DFT results

Task: estimate the GGA-PBEsol result for trigonal indium tin oxide InSnO$_3$ in P$\bar{3}$1m, #162.
Answer: electron effective mass 0.20 m0

Task: estimate the rev-vdW-DF2 result for triclinic H$_3$Se$_2$ in P1, #1 (at a pressure of 4 GPa).
Answer: electron effective mass 0.27 m0

Task: estimate the GGA-PBEsol result for HfTiMo2O10 in P-1.
Answer: electron effective mass 1.03 m0

Task: estimate the GGA-PBEsol result for wurtzite ZnTe in P63mc (+3% biaxial strain in the (11-20) plane, other dimensions held).
Answer: electron effective mass 0.08 m0
In the lab, unstrained ZnTe (F-43m) shows an electron mass of 0.13 m_e.

Q: What does HSE06+D3(BJ) give for triclinic Bi$_2$Sb$_4$Se$_9$ in P$\bar{1}$, #2?
A: The electron effective mass is 0.14 m0.

Task: estimate the r²SCAN result for NaCdF3 in Pm-3m.
Answer: electron effective mass 0.49 m0

Q: What does GLLB-SC give for hexagonal Sb$_2$Si$_3$S$_9$ in P6$_3$/m, #176?
A: The electron effective mass is 0.84 m0.

Task: estimate the PBEsol+D3(BJ) result for triclinic C$_{22}$H$_8$S$_6$ in P$\bar{1}$, #2.
Answer: electron effective mass 6.29 m0

Task: estimate the SOGGA result for trigonal Lu$_2$S$_2$Te in P$\bar{3}$m1, #164.
Answer: electron effective mass 0.34 m0

Task: estimate the GGA-PBEsol result for rhombohedral zinc indium selenide Zn$_3$In$_2$Se$_6$ in R3, #146.
Answer: electron effective mass 0.09 m0

Q: What does LDA give for orthorhombic cesium palladium selenide Cs$_2$PdSe$_2$ in Immm, #71?
A: The electron effective mass is 0.85 m0.

Q: What does PBEsol+D3 give for tetragonal rubidium lithium gold hydride Rb$_2$LiAuH$_6$ in I4/mmm, #139 (+1% axial strain in the [100] direction) (remark: doubtful)?
A: The electron effective mass is 0.89 m0.

Q: What does HSE06 give for monoclinic ScBi$_2$AlGaN$_5$ in Cm, #8?
A: The electron effective mass is 0.54 m0.

Task: estimate the HSE06 result for RbK5P2 in P3m1, no. 156.
Answer: electron effective mass 0.17 m0

Task: estimate the r²SCAN result for orthorhombic Al$_4$CO$_4$ in Cmc2$_1$, #36 ([010], [100] shear strain component = +2.25%).
Answer: electron effective mass 0.39 m0

Task: estimate the r²SCAN result for Cd5Hg2Te7 in R3m.
Answer: electron effective mass 0.04 m0

Q: What does HSE06 give for monoclinic Cs$_4$Pb$_4$I$_3$Cl$_9$ in Pm, #6 (+3% equibiaxial strain in (100), other strain components zero)?
A: The electron effective mass is 0.86 m0.

Task: estimate the r²SCAN+D3(BJ) result for triclinic C$_6$H$_{12}$Bi$_2$O$_8$ in P$\bar{1}$, #2.
Answer: electron effective mass 1.21 m0

Q: What does rev-vdW-DF2 give for triclinic WSCl$_4$ in P$\bar{1}$, #2 (remark: doubtful)?
A: The electron effective mass is 3.25 m0.

Task: estimate the r²SCAN+D3(BJ) result for tetragonal CFN in I4mm, #107.
Answer: electron effective mass 0.77 m0

Q: What does LDA give for monoclinic Li$_2$Ga$_2$S$_3$Te in C2, #5?
A: The electron effective mass is 0.32 m0.

Q: What does WC give for trigonal GaBN$_2$ in P3m1, #156 (+2% equibiaxial strain in (0001), other strain components zero)?
A: The electron effective mass is 0.34 m0.

Q: What does r²SCAN give for K2SI3Br3 in Fmm2 (+2.4% biaxial strain in the (001) plane)?
A: The electron effective mass is 0.29 m0.

Q: What does r²SCAN+D4 give for hexagonal GaS (-1.5% axial strain in the [11$\bar{2}$0] direction)?
A: The electron effective mass is 0.48 m0.